Calculated properties

In3Al3P4As2 [P3m1, trigonal], +3% biaxial strain in the (0001) plane, other dimensions held | MS0 | harmonic mean of the directional hole effective masses: 0.257 m_e | strain-induced change in total energy: 22.48 meV/atom | average in-plane stress (tensile positive): 4.808 GPa
CsBiSSe [R3m, rhombohedral], +0.8% biaxial strain in the (0001) plane | HSE | me*: 0.22 m_e
CrCo2Ge [P4/mmm, tetragonal] | MS-B86bl | N(E) within ~0.2 eV of EF: 0.347 states/eV per atom | average band velocity magnitude at EF: 3.263 10⁵ m/s | spin polarization P close to the Fermi level: 94.10 % | maximum spin magnetic moment on a single atom: 2.175 μ_B
Bi2YS4Cl [C2/m, monoclinic], at 0.5 GPa | M06-HF | calculated lowest direct bandgap: 7.293 eV
BGO [I4/mmm, tetragonal], +3% uniaxial strain along [110] | HSE06+D3(BJ) | lowest photon energy hν with α ≥ 10 μm⁻¹: 4.849 eV | optical reflectance for 589 nm light: 16.68 % | index of refraction at 589 nm: 2.381 | imaginary refractive index (589 nm): 0.000 | index of refraction at 193 nm: 2.940 | imaginary refractive index (193 nm): 1.654; vs measured: unstrained Bi4Ge3O12 (I-43d): refractive index = 2.1 (single crystal, at 480 nm)
PdAu2In [P3m1, trigonal], -2.25% uniaxial strain along [11-20] | r²SCAN | calculated VBM–CBM gap: 0.0 eV
LaY3Hf4O14 [R-3m], -0.5% biaxial strain in the (0001) plane | r²SCAN | me*: 0.68 m_e
Al8P5As3 [Pm, monoclinic] | SOGGA11 | heat of formation: -0.7 eV/atom
YIrFeB2 [I-4m2, tetragonal] | LDA | mean atomic volume: 13 Å³ per atom
CeCu2Si2 [I4/mmm, tetragonal] | r²SCAN | calculated VBM–CBM gap: 0.0 eV; vs measured: band gap = 0 eV (a metal, no gap)
Cr3CoAl4 [P4/mmm, tetragonal] | WC | net spin moment: 1.0 μB/atom
Fe4PtPd [F-43m, cubic], spins parallel | AM05 | net spin moment: 1.7 μB/atom
Zr3IrCo2 [P-3m1, trigonal] | GGA-PBEsol (remark: not the ground state; doubtful) | net spin moment: 0.3 μB/atom
Ag15P4S16Cl3 [I-43d, cubic], +3% biaxial strain in the (110) plane, other dimensions held | r2SCAN+D3(BJ) | strain-induced change in total energy: 13.69 meV/atom | average in-plane stress (tensile positive): 3.227 GPa
L10 FePd [P4/mmm], spins parallel | LDA | net spin moment: 1.6 μB/atom; vs measured: FePd (alloy, Fm-3m): saturation moment per atom = 1.685 μB (magnetic induction)
In4P2BiSb [Pmm2], -1% uniaxial strain along [100] | MACE-MPA-0+D3(BJ) (machine-learned potential) | mean atomic volume: 31 Å³ per atom
Pt5FeZn4 [P4/mmm, tetragonal] | LDA (remark: doubtful: it includes the strain energy of another functional's geometry) | heat of formation: -0.5 eV/atom
Ta3VC4 [Pm-3m, cubic] | r²SCAN | heat of formation: -0.7 eV/atom
YGa4 [P2_1/m, monoclinic] | HSE | heat of formation: -0.5 eV/atom
Pd2Sn3 [P-3m1, trigonal] | MACE-MPA-0 (machine-learned potential) | elastic modulus C44: 18.65 GPa | Poisson's ratio (Voigt–Reuss–Hill average): 0.414 | polycrystalline longitudinal sound velocity: 3.257 km/s | transverse acoustic velocity vT in polycrystalline form: 1.246 km/s | ΘD (elastic): 150.3 K
silicon [Pm-3n, cubic] | OFR2 | mean atomic volume: 15 Å³ per atom; vs measured: Si (Fd-3m): volume = 20.02 Å³/atom (diffraction)
MgZrCoIn [F-43m, cubic] | r2SCAN+rVV10 | mean atomic volume: 17 Å³ per atom
antifluorite dipotassium oxide | SevenNet-0 (machine-learned potential) | polycrystalline longitudinal sound velocity: 4.467 km/s | transverse acoustic velocity vT in polycrystalline form: 2.511 km/s | ΘD (elastic): 294.3 K
hexaindium heptasulfide [P2_1/m, monoclinic], +1.5% biaxial strain in the (001) plane, other dimensions held | r²SCAN | strain-induced change in total energy: 3.471 meV/atom | average in-plane stress (tensile positive): 1.646 GPa
C5H5N3S [P-1, triclinic] | rVV10 (remark: doubtful) | harmonic mean of the directional hole effective masses: 3.765 m_e
PuRh3 [Pm-3m, cubic] | r²SCAN | calculated VBM–CBM gap: 0.0 eV; vs measured: band gap = 0 eV (AuCu3 type, metallic, no gap)
ZnPbHg4S2Se4 [Cm] | HSE | ⟨dNN⟩ (Pb site, 4-fold coordination): 2.878 Å
K3Mg2F7 [I4/mmm], -3% biaxial strain in the (001) plane | LDA | calculated VBM–CBM gap: 6.8 eV
potassium pentaselenide [C2/m, monoclinic] | HSE | mean atomic volume: 30 Å³ per atom
LuPb [I4_1/amd, tetragonal] | GGA-PBEsol | calculated VBM–CBM gap: 0.0 eV
InGaAl8As4P6 [Pm], -0.75% biaxial strain in the (001) plane | TASK (remark: doubtful) | me*: 0.33 m_e
Y2IrZn [P4/mmm] | r²SCAN | N(E) within ~0.2 eV of EF: 0.595 states/eV per atom